When Pd2Pt2Ni3 (Cmmm) is calculated with r2SCAN meta-GGA, the density ρ is 13.44 g/cm³, the mean NN distance is 2.505 Å, the unit-cell parameter a is 3.664 Å, the b-axis length is 19.79 Å, the cell parameter along the c axis is 2.655 Å and the mean Pd-site bond distance (CN = 11) is 2.863 Å.

We ran PET-OMAD-S (machine-learned potential) on InGeSb (R3m) and found that its lowest optical-branch frequency at the BZ center (negative for an imaginary mode) is 45.18 1/cm.

We ran r2SCAN meta-GGA on Hf9Ni11 (I4/m) (at 6 GPa) and found that its unit-cell parameter a is 9.698 Å, its cell parameter along the c axis is 6.312 Å, its density ρ is 12.60 g/cm³, its mean NN distance is 2.585 Å, its smallest first-neighbour distance of nickel is 2.562 Å and its maximum first-shell bond length around nickel is 3.043 Å. When Hf9Ni11 (I4/m) at ambient pressure is measured, a = 9.79, c = 6.53 Å (XRD).

We ran r2SCAN+D3(BJ) on C4H20B4I2N2O6 (P-1) (at 3 GPa) and found that its calculated E_gap is 3.51 eV.

When Ru2Ge3 (R-3c) (-0.5% biaxial strain in the (10-10) plane) is calculated with DFT (PBEsol), the strain energy is 0.727 meV/atom and the ⟨σ∥⟩ (tension positive) is -1.283 GPa.

When ordered Ge0.3Si0.7 (Cm) is calculated with LAK, the calculated E_gap is 1.11 eV. Experiment gives Ge0.3Si0.7 (alloy, amorphous) an optical gap of 1.5 eV (film, hydrogenated (a-Si1-xGex:H)).

When In7GaSe4S4 (P3m1) is calculated with DFT-LDA, the calculated minimum vertical band gap is 0.499 eV.

When Ga2B4AsSb5 (Pmm2) is calculated with r2SCAN meta-GGA, the V/N is 20.5 Å³/atom.

We ran SevenNet-0 (machine-learned potential) on Ba4Ca2SnGeTe8 (C2/m) (+3% shear strain between [001] and [010]) and found that its strain energy is 2.993 meV/atom and its shearing stress is 0.855 GPa.

When In6AlAs2Sb5 (Cm) is calculated with DFT-LDA, the calculated E_gap is 0.00 eV.

When Fe3Pd2Ni (Imma) is calculated with DFT (PBEsol), the net magnetic moment μ is 1.62 Bohr magnetons per atom.

We ran GFN1-xTB (tight binding) on V3CrC4 (P4/mmm) and found that its bulk modulus is 252 GPa.